With GGA-PBEsol, we obtain for BaPbF4 (R-3m) (remark: doubtful) a harmonic mean of the directional hole effective masses of 7.703 m₀. Calculations on GaAlNAs (P3m1) with GGA-PBEsol yield a mean atomic volume of 16.4 Å³ per atom. Calculations on HfZrTiO6 (P3m1) with DFT-LDA yield a harmonic mean of the directional hole effective masses of 0.713 m₀. Calculations on SnGe5Se6 (Pm) with HSE06@PBE (remark: doubtful: the step to a band edge, which was taken from another method's bands, may not hold here) yield a computed electronic band gap of 0.42 eV. With rigid-ion Morse (force field), we obtain for ordered Mg0.5Zn0.5O (P3m1) (+1.2% biaxial strain in the (0001) plane) a mean atomic volume of 11.9 Å³ per atom. Calculations on Au2In3Sb (R3m) (+1% biaxial strain in the (0001) plane) with GGA-PBEsol yield a unit cell dimension a of 4.681 Å, a c lattice constant of 22.89 Å, a mass density of 9.866 g/cc, a ⟨dNN⟩ of 2.828 Å, a smallest first-neighbour distance of gold of 2.796 Å and a largest Au–ligand distance in the first coordination shell of 2.949 Å. With r2SCANh, we obtain for Mn2GeMoO7 (Cm) a computed electronic band gap of 1.50 eV. With GGA-PBE, we obtain for aluminium vanadate (AlVO4) (Cmmm) a lowest zone-center optical phonon frequency (negative if imaginary) of -395.3 cm⁻¹. Calculations on InNbP2Cl2 (P2/m) with PBE+D3(BJ) (remark: doubtful) yield an electronic density of states near the Fermi level (within about 0.2 eV) of 0.535 states/eV per atom. With GGA-PBE, we obtain for BaPbHf2O6 (P4/mmm) (+2.25% biaxial strain in the (110) plane) a computed electronic band gap of 3.22 eV. With GGA-PBEsol, we obtain for LaRu3Pb2 (P6/mmm) (at 1.5 GPa) a mean atomic volume of 20.3 Å³ per atom. With MACE-MPA-0 (machine-learned potential), we obtain for La2AlTaO7 (Cmmm) an enthalpy of formation of -2.94 eV/atom. Calculations on 10H-silicon carbide (P3m1) (+3.6% biaxial strain in the (0001) plane, other dimensions held) with SevenNet-l3i5 (machine-learned potential) yield a strain energy of 42.74 meV/atom and an average in-plane stress (σxx + σyy)/2 (tensile > 0) of 17.05 GPa. With MACE-MPA-0+D3(BJ) (machine-learned potential), we obtain for CSi3O8 (C2) (remark: without LO-TO splitting) a maximum zone-center phonon frequency (no LO-TO splitting) of 1154 cm⁻¹. Calculations on fcc nickel with DFT-LDA yield a mean atomic volume of 10.0 Å³ per atom. In the lab, Ni (Fm-3m) shows a volume of 10.94 Å³/atom (diffraction). With GGA-PBEsol, we obtain for δ′-dititanium nitride (-0.5% biaxial strain in the (100) plane) an electronic density of states near the Fermi level (within about 0.2 eV) of 0.424 states/eV per atom, a strain energy of 1.016 meV/atom and an average in-plane stress (σxx + σyy)/2 (tensile > 0) of -2.021 GPa. With HSE06@PBE, we obtain for NaHSO4 (P21/c) a computed lowest direct bandgap of 7.798 eV. With PBE+D3(BJ), we obtain for PtSeTe (P3m1) (at 2 GPa) a lowest zone-center optical phonon frequency (negative if imaginary) of 126.1 cm⁻¹. Calculations on ordered Na2MgSe0.5S1.5 (Fmm2) (+3% uniaxial strain along [010]) with mBJ yield a computed electronic band gap of 4.56 eV. Calculations on InSbSe3 (R3m) with PBE+D3(BJ) yield a C13 of 22.89 GPa, a C33 of 40.16 GPa, a C44 of 12.57 GPa and a VRH Poisson's ratio of 0.303. Calculations on Ti4Co7Ge6 (Im-3m) (+2.25% shear strain between [110] and [001]) with GGA-PBEsol (remark: doubtful) yield an electronic density of states near the Fermi level (within about 0.4 eV) of 0.627 states/eV per atom. Calculations on ordered CuGa0.5Al0.5O2 (C2/m) with GGA-PBE yield a mean atomic volume of 10.9 Å³ per atom. With GGA-PBE, we obtain for Ga2AlAs2Sb (Cm) (+1.5% shear strain between [001] and [010]) a strain energy of 0.584 meV/atom and a shear stress τ of 0.486 GPa. With rev-vdW-DF2, we obtain for NbMoTe4 (P-6m2) (+1.2% biaxial strain in the (0001) plane) an ε⊥ (normal to the (0001) plane) of -0.713 %. With r²SCAN, we obtain for a two-dimensional crystal of vanadium disulfide (VS2) (remark: doubtful) a total magnetic moment per atom of 0.34 μB/atom. Calculations on Cu2Sb-type manganese aluminum germanide (P4/nmm) with GGA-PBEsol yield an enthalpy of formation of -0.23 eV/atom. With MACE-MPA-0 (machine-learned potential), we obtain for SnPbGe2 (P-4m2) (+1.5% uniaxial strain along [100]) a strain energy of 0.862 meV/atom and a longitudinal stress in uniaxial tension (+) or compression (−) of 0.596 GPa. With HSE, we obtain for In2AlP3 (P3m1) (-0.8% uniaxial strain along [0001]) a computed electronic band gap of 1.96 eV. With GGA-PBE, we obtain for spinel magnesium orthosilicate (+3.6% shear strain between [001] and [110]) a ⟨dNN⟩ of 1.793 Å, a smallest first-neighbour distance of silicon of 1.677 Å and a largest Si–ligand distance in the first coordination shell of 1.684 Å. Calculations on CrCS (Pmn21) with GGA-PBEsol yield an electronic density of states near the Fermi level (within about 0.2 eV) of 0.639 states/eV per atom. Calculations on double perovskite LiSr2ReO6 (Fm-3m) with MACE-MPA-0 (machine-learned potential) yield a Voigt–Reuss–Hill shear modulus of 47.90 GPa, an E_Hill of 122.7 GPa, a C11 of 136.5 GPa, a C12 of 71.71 GPa, a C44 of 62.24 GPa and a VRH Poisson's ratio of 0.281. Calculations on Au4InBi (P-6m2) with PET-OMat-S (machine-learned potential) (remark: without LO-TO splitting) yield a maximum zone-center phonon frequency (no LO-TO splitting) of 118 cm⁻¹.